Calculated properties

r2SCAN gives Ti₆Pb₂O (P3̄m1, trigonal) a volume of 17 Å³/atom.
r2SCAN gives Y2V2O7 (Fd-3m) a net magnetic moment of 0.2 μB/atom.
isotropic Eliashberg theory in r2SCAN predicts that MnP-type nickel monosilicide has a superconducting temperature by isotropic Eliashberg theory in r2SCAN, with any correction for spin-orbit coupling of 0.0 K.
r2SCAN gives yttrium dodecaboride (Fm3̄m, cubic) a resistivity at 300 K of a square wire 8 nm wide in r2SCAN, with any correction for spin-orbit coupling of 21.6 μΩ cm, a Drude lifetime of the electrons at 300 K in r2SCAN, with any correction for spin-orbit coupling of 19.2 fs, a phonon-limited resistivity at 77 K by Ziman's formula of 0.57 μΩ cm, a plasma energy in r2SCAN, with any correction for spin-orbit coupling of 5.36 eV, a rise of the phonon-limited resistivity with temperature at 300 K in r2SCAN, with any correction for spin-orbit coupling of 0.499 % per K and a ratio of the highest to the lowest resistivity by direction in r2SCAN, with any correction for spin-orbit coupling of 1.00.
optB86b-vdW gives tantalum diantimonide (C2/m, monoclinic) a calculated band gap of 0.0 eV. In experiments on it, the band gap is 0 eV (a metal, no gap).
r2SCAN gives a (110)-oriented surface of yttrium gallium garnet (Y₃Ga₅O₁₂) a surface energy of 2.0 J/m2.
r2SCAN+rVV10 gives Ac₂SnTe (I4₁/amd, tetragonal) a volume of 39 Å³/atom.
r2SCAN+U predicts that gallium vanadate (Cmcm, orthorhombic) has a formation energy of -2.3 eV/atom.
HSE06 predicts that Cu2Ga2Te3S (C2) has a net magnetic moment of 0.0 μB/atom.
Boltzmann equation in r2SCAN predicts that wurtz-stannite Cu₂HgSiS₄ has a share of the lattice thermal conductivity that is tunnelling between modes at 300 K by the Boltzmann equation in r2SCAN of 9.92 %, a ratio of the best direction's lattice thermal conductivity to the worst's at 300 K by the Boltzmann equation in r2SCAN of 1.46, a lattice thermal conductivity in its worst direction at 300 K by the Boltzmann equation in r2SCAN of 1.18 W/(m K), a mean width of the phonons, as a share of their frequency, at 300 K by the Boltzmann equation in r2SCAN of 4.07 % and a mean lattice thermal conductivity at 300 K by the Boltzmann equation in r2SCAN of 1.47 W/(m K).
r2SCAN+rVV10 gives ordered Ga₀.₅Al₀.₅Sb (R3m, rhombohedral) a volume of 29 Å³/atom.
HSE06 gives LaZn₂PN₄ (I4̄2m, tetragonal) a calculated band gap of 3.3 eV.